## Cs2KLa3Se6 (space group C2/m)
DFT (r2SCAN) results
mean atomic volume: 35.4 Å3/atom

## KLiMgTe₂ (space group I4̄m2)
DFT (r2SCAN) results
mean atomic volume: 31.1 Å3/atom

## SnPb6Si (space group P3m1)
hybrid DFT (HSE06) results
mean atomic volume: 37.7 Å3/atom

## Sr2BN2Cl (space group R-3m)
revTPSS results
mean atomic volume: 20.9 Å3/atom
measured: Sr2BN2Cl (Pnma): volume 19.87 Å³/atom (diffraction)

## RbLaSe2 (space group R-3m)
WC results
mean atomic volume: 33.3 Å3/atom
measured: volume 33.60 Å³/atom (153 K, diffraction)

## YAlO₂S (space group P4mm)
HISS results
mean atomic volume: 14.4 Å3/atom

## Cs₂Cd₂SnTe₄ (space group C2/m), uniaxially strained by -1% along [100]
DFT-PBEsol results
mean atomic volume: 36.6 Å3/atom

## TiCu₃ (space group Pm3̄m)
hybrid DFT (HSE06) results
remark: doubtful
mean atomic volume: 13.6 Å3/atom

## CaO
BLYP+D3 results
mean atomic volume: 13.8 Å3/atom
measured: volume 13.94 Å³/atom (298 K, diffraction)

## LaBr2 (space group R3m), +2.4% biaxial strain in the (0001) plane
r2SCAN+D3(BJ) results
mean atomic volume: 34.8 Å3/atom
measured: unstrained LaBr2 (P63/mmc): volume 33.71 Å³/atom (diffraction)

## RuN₂ (space group Pnnm), under 3 GPa pressure
r2SCAN-L results
mean atomic volume: 9.0 Å3/atom

## Pb6SnS7 (space group R-3m)
PET-MAD-S 1.6 (machine-learned potential) results
mean atomic volume: 26.5 Å3/atom

## La₂PtPdP₂ (space group P6̄m2), (0001) plane strained biaxially by -2%
SOGGA results
mean atomic volume: 19.9 Å3/atom

## ZnTe, uniaxially strained by -2.4% along [110]
Stillinger-Weber (force field) results
mean atomic volume: 28.2 Å3/atom
measured: unstrained ZnTe (F-43m): volume 28.22 Å³/atom (diffraction)

## B19 WIr, (010) plane strained biaxially by -0.75%
SevenNet-0 (machine-learned potential) results
mean atomic volume: 15.1 Å3/atom
measured: unstrained WIr (Pmma): volume 14.78 Å³/atom (diffraction)

## HfAlC₂ (space group P4/mmm), uniaxially strained by +1.2% along [001]
SCAN results
mean atomic volume: 11.3 Å3/atom

## Zr₄CN (space group Cmmm), (010) plane strained biaxially by -1%
DFT (r2SCAN) results
mean atomic volume: 16.4 Å3/atom

## full-Heusler VRu₂Si, under 5 GPa pressure
r2SCAN-L results
remark: not the ground state
mean atomic volume: 12.8 Å3/atom

## GaBrI₂ (space group C2/m), under 3 GPa pressure
rVV10 results
mean atomic volume: 33.6 Å3/atom

## cubic BAs (space group F-43m)
DFT (LDA) results
mean atomic volume: 13.3 Å3/atom
measured: volume 13.63 Å³/atom (diffraction)

## IrPdCuGa (space group F4̄3m), (001) plane strained biaxially by -2%
rev-vdW-DF2 results
mean atomic volume: 13.7 Å3/atom

## Cu₂In₃ (space group P3̄m1)
DFT (LDA) results
mean atomic volume: 18.4 Å3/atom

## LuAu₂In₂ (space group I4/mmm)
DFT (r2SCAN) results
mean atomic volume: 22.2 Å3/atom

## LiPtGa (space group P63/mmc)
PET-OMat-S (machine-learned potential) results
mean atomic volume: 15.0 Å3/atom